When Li4CTe6O (P-62m) is calculated with PBE+D3, the enthalpy of formation is -0.2 eV per atom.
We ran DFT (PBEsol) on Ag1 In1 Li2 (F-43m) and found that its bulk modulus B is 51 GPa.
When Co2Si-type Ni2Ge (biaxially strained by -2.25% in the (001) plane) is calculated with DFT (PBE), the density of states N(E) averaged over approximately E_F ± 0.4 eV is 0.505 states/eV per atom, the energy difference ΔE with respect to the unstrained lattice is 8.579 meV/atom and the ⟨σ_∥⟩ (tension positive) is -4.411 GPa.
We ran GW (G0W0@PBE) on Ge3SiO8 (Immm) and found that its computed E_g^dir is 4.042 eV.
When brookite (TiO2) is calculated with GFN1-xTB (tight binding), the mean atomic volume is 10 Å3/atom. As measured, it has a volume of 10.72 Å³/atom (diffraction).
When a sheet of Al1 Ga5 Se6 (biaxially strained in plane by -1.5%) is calculated with PET-MAD-S 1.6+D3(BJ) (machine-learned potential), the lowest ω_opt(Γ) (< 0 if imaginary) is 54.60 1/cm.
When rock-salt YSe (Fm-3m) (+2.4% biaxial strain in the (001) plane, other dimensions held) is calculated with DFT (LDA), the computed E_g is 0.0 eV. Measurements on unstrained YSe (Fm-3m) find a band gap of 0 eV (a metal, no gap).
We ran CHGNet 0.3.0 (machine-learned potential) on Mo1 O6 Sr2 Ti1 (I4/m) (ε_[100] = -3%, uniaxial) and found that its mean atomic volume is 13 Å3/atom.
We ran PET-OMat-S (machine-learned potential) on Mn2AlNbS6 (R3) and found that its mean atomic volume is 18 Å3/atom.
When As1 K1 Mg1 (P4/nmm) is calculated with DFT (r2SCAN), the CBM effective mass is 0.18 mₑ.
When HfVB2 (Pmn21) (on the lattice of HfTiB2) is calculated with DFT (PBEsol), the average nearest-neighbor distance ⟨d_NN⟩ is 2.106 Å and the average distance from the V site to its 6 nearest neighbors is 2.323 Å.
When Hf2TiN3 (P-3m1) (-1.5% biaxial strain in the (0001) plane) is calculated with DFT (PBEsol), the density of states N(E) averaged over approximately E_F ± 0.2 eV is 0.329 states/eV per atom, the energy difference ΔE with respect to the unstrained lattice is 7.592 meV/atom and the ⟨σ_∥⟩ (tension positive) is -7.432 GPa.
When ordered Nb0.5Ta0.5Al3 (P4/mmm) (at p = 16 GPa) is calculated with DFT (r2SCAN), the mean atomic volume is 14 Å3/atom.
When MgLa2TiO6 (P21/c) is calculated with hybrid DFT (HSE06), the computed E_g is 4.8 eV.
When ordered Hf0.5Ti0.5S2 (P-3m1) is calculated with r2SCAN+rVV10, the bulk modulus B is 40 GPa.
We ran DFT (r2SCAN) on ordered BeHg0.5Zn1.5S3 (P3m1) and found that its CBM effective mass is 0.31 mₑ.
When wurtzite CdTe (P63mc) is calculated with Stillinger-Weber (force field) (remark: without LO-TO splitting), the highest phonon wavenumber at q = 0 (without LO–TO splitting) is 204 1/cm. When CdTe (F-43m) is measured, the highest zone-centre phonon is 141 cm⁻¹ (Raman scattering).
We ran PET-OMat-S (machine-learned potential) on ordered Sc0.8Ga0.2N (C2/m) (biaxially strained by +1% in the (100) plane) and found that its mean atomic volume is 11 Å3/atom.
We ran GFN1-xTB (tight binding) on SnSi5C6 (P3m1) (+0.8% uniaxial strain along [0001]) and found that its CBM effective mass is 0.77 mₑ.
When Ba2 O6 Sn1 Ti1 (P4/mmm) (at p = 12 GPa) is calculated with DFT (PBE), the mean atomic volume is 13 Å3/atom.
When Mo1 Se1 Te1 (P-6m2) (ε_[1-100] = +1.5%, uniaxial) is calculated with PBE+D3(BJ), the energy difference ΔE with respect to the unstrained lattice is 2.105 meV/atom and the uniaxial normal stress (compression negative) is 2.176 GPa.
We ran DFT (PBEsol) on Sr2HfSnO6 (I4/m) and found that its lattice parameter along the a axis is 5.703 Å, its cell parameter along the c axis is 8.232 Å, its calculated density is 7.051 g cm⁻³ and its average nearest-neighbor distance ⟨d_NN⟩ is 2.164 Å.
When ordered Mg0.5Zn0.5Se0.25Te0.75 (Pm) is calculated with PBE+D3, the hole effective mass (harmonic mean over directions) is 0.267 mₑ.
When La2NiTiO6 (P4/mmm) is calculated with DFT (PBEsol), the magnetic moment is 0.0 μB per atom.